First-principles data

When Zr3NiN (Cmcm) is calculated with DFT (r2SCAN), the volume is 16.1 Å³/atom.
We ran DFT (r2SCAN) on BaMn2P2 (I4/mmm) and found that its volume is 21.3 Å³/atom. Experiment gives it a volume of 21.29 Å³/atom (diffraction).